Simulation summary

MS2 predicts that LiIrPb2O6 (R3) (remark: doubtful: it includes the strain energy of another functional's geometry) has a formation energy of -1.15 eV per atom. HSE06 gives L12 PtNi3 (Pm-3m) (spins ferromagnetic) a calculated band gap of 0.00 eV. r²SCAN+SOC predicts that ZnZrPd2 (P63/mmc) has a formation energy of -0.68 eV per atom. rev-vdW-DF2 predicts that germanium tetrafluoride (I-43m) (remark: doubtful: two programs disagree under rev-vdW-DF2) has a volume of 15.8 Å³ per atom. In the lab, it shows a volume of 16.50 Å³/atom (diffraction). HSE06+D3 predicts that HfZrPdS6 (P1) has a longest distance from Pd to its first shell of neighbours of 2.358 Å. TM predicts that SrLaZn2Si2 (Pmma) (remark: doubtful: it includes the strain energy of another functional's geometry) has a formation energy of -0.54 eV per atom. PET-OMat-S (machine-learned potential) gives Au2ZnSiS3Se (Cm) a shear modulus (Hill average) of 12.07 GPa, a Young's modulus (Hill average) of 29.11 GPa, a Poisson's ratio (Hill average) of 0.206, a longitudinal speed of sound in a polycrystal of 2.369 km/s, a transverse speed of sound in a polycrystal of 1.442 km/s and an elastic Debye temperature of 165.1 K. HSE06 predicts that SrCoAl2 (P21/m) has a volume of 20.6 Å³ per atom. SevenNet-0 (machine-learned potential) predicts that Ir4CuAl3 (Pmmm) has a shear modulus (Hill average) of 38.62 GPa, a Young's modulus (Hill average) of 110.3 GPa, a Poisson's ratio (Hill average) of 0.428, a longitudinal speed of sound in a polycrystal of 4.714 km/s, a transverse speed of sound in a polycrystal of 1.674 km/s and an elastic Debye temperature of 236.3 K. PET-OMAD-S (machine-learned potential) predicts that Zn5HgS6 (P1) has a lowest optical phonon at the zone centre (negative if imaginary) of 22.72 cm⁻¹. HSE06 gives LuPd4 (I4/m) a calculated band gap of 0.00 eV. LDA predicts that Re3Ir (Pm-3m) ((001)-plane biaxial strain: +2%) has a density of states within about 0.2 eV of the Fermi level of 0.743 states/eV per atom and a mean Fermi velocity of 5.465 10⁵ m/s. MGGAC predicts that reidite (ZrSiO4) (I41/a) (remark: doubtful) has a mean electron effective mass of 3.78 electron masses. GGA-PBEsol gives YIn2AlN4 (P4/mmm) a bulk modulus of 182 GPa. r²SCAN predicts that RhNiCu3Al5 (P4mm) (ε_biax = +2% in the (100) plane, all other strains zero) has a density of states within about 0.2 eV of the Fermi level of 0.305 states/eV per atom, an energy relative to the unstrained cell of 10.12 meV/atom and a mean in-plane stress, positive in tension of 5.945 GPa. r²SCAN predicts that Be2Cd3SSe4 (I-4m2) (-1.5% biaxial strain in the (001) plane) has a mean electron effective mass of 0.16 electron masses.